GGA-PBEsol predicts that AsNb2P [Pc] has a formation enthalpy of -0.91 eV per atom. GGA-PBE gives LiYAlSi2 [Imm2] an average volume per atom of 19.2 Å3/atom. EAM (force field) predicts that AgCo2Cu [P-6m2] has an elastic constant C44 of 40.02 GPa and a Poisson's ratio (Hill) of 0.358. revTPSS gives a nanosheet of BN [P-6m2] (1L nanosheet) (remark: doubtful: it includes the strain energy of another functional's geometry) a formation enthalpy of -1.21 eV per atom. SevenNet-l3i5 (machine-learned potential) predicts that orthorhombic NiGe [Pnma] has an average volume per atom of 13.6 Å3/atom. Experiment gives it a volume of 13.40 Å³/atom (diffraction). GGA-PBEsol predicts that the (010) surface of YNbO4 [P2/c] (10.8 Å film) has an EA of 3.90 eV. GGA-PBEsol gives K3O8Ta [I-42m] a formation enthalpy of -1.52 eV per atom. GGA-PBEsol predicts that gallium substituting for silicon in Cs2Se4Si [P-1] (substituted fraction x = 1/4) has a computed widest band gap in the vicinity of the Fermi level of 1.574 eV and a computed occupied-unoccupied gap of 0.000 eV.